DFT results

[DFT (PBEsol)] ordered Ge0.25Si0.75 (P2/m), (010)-plane biaxial strain: -1.5% (remark: without LO-TO splitting): highest optical phonon frequency at Γ = 507 cm^-1; vs experimental value: Ge0.25Si0.75 (diamond-type random alloy, Fd-3m): highest zone-centre phonon = 502 cm⁻¹ (film, 300 K, Raman scattering)
[DFT (r2SCAN)] Zn2Be3SeTe4 (R3m) (remark: without LO-TO splitting): highest optical phonon frequency at Γ = 518 cm^-1
[DFT (PBEsol)] ScAcTeO6 (P312), +2% uniaxial deformation along [0001] (remark: without LO-TO splitting): highest optical phonon frequency at Γ = 672 cm^-1
[DFT (r2SCAN)] InFe2Nb (Fm-3m), +2% (110) biaxial strain, out-of-plane dimension fixed (remark: without LO-TO splitting): highest optical phonon frequency at Γ = 251 cm^-1